At the HSE06 level, In₆WO₁₂ (R3̄, no. 148) (-1.5% biaxial strain in the (0001) plane) shows a theoretical band gap of 3.79 eV.
According to GGA-PBEsol, AuZn₅ (P6̄2m, no. 189) (at 2.5 GPa) has a density of states within about 0.2 eV of the Fermi level of 0.167 states/eV per atom.
According to GGA-PBEsol, Al2TeSe4 (I4/m) (at 1.5 GPa) (remark: without LO-TO splitting) has a highest zone-center phonon of 408 cm⁻¹.
According to PET-OMAD-S (machine-learned potential), AgAlO₂ (P6₃/mmc, no. 194) (+2% biaxial strain in the (0001) plane) has a mean lattice thermal conductivity at 300 K of 29.59 W/(m K), a lattice thermal conductivity across the c axis at 300 K of 29.80 W/(m K), a lattice thermal conductivity along the c axis at 300 K of 29.18 W/(m K) and a mean lattice thermal conductivity at 300 K with a single isotope of each element of 29.92 W/(m K).
As measured, SrGa4 (I4/mmm) has a volume of 21.19 Å³/atom (diffraction). According to r²SCAN+rVV10, SrGa₄ (I4/mmm, no. 139) has a volume of 20.6 Å³ per atom.
According to OFR2, CaRh2Zn2B (P4/mmm) has a density of states within about 0.2 eV of the Fermi level of 0.359 states/eV per atom.
According to r²SCAN, SnSi₂ (I4̄m2, no. 119) (at 4 GPa) has a change in volume of -4.792 %.
When unstrained YVO4 (tetragonal, I41/amd) is measured, the refractive index is 2.1 (single crystal, average index). According to HSE06+BSE, scheelite-type YVO4 (I41/a) (-1% biaxial strain in the (100) plane) has a binding energy of the lowest direct exciton of 0.969 eV, an energy of the lowest bright exciton of 3.738 eV and a refractive index at 589 nm with excitons of 2.276.